Computed values

| crystal | symmetry | system | functional | calculated bandgap energy [eV] | observed |
|---|---|---|---|---|---|
| SiGeCl4 | Pmn21 | - | evGW@r2SCAN | 4.43 | - |
| YCu2Si2 | I4/mmm | - | HSEsol | 0.00 | - |
| o-hafnium oxide | Pca21 | under biaxial strain of +2% in the (100) plane, other dimensions fixed | DD-RSH-CAM | 7.00 | unstrained HfO2 (phase not stated): band gap = 6.07 eV |
| beryllium telluride (BeTe) | P42/mnm | - | r2SCAN0 | 3.48 | BeTe (zincblende, F-43m): band gap = 2.7 eV |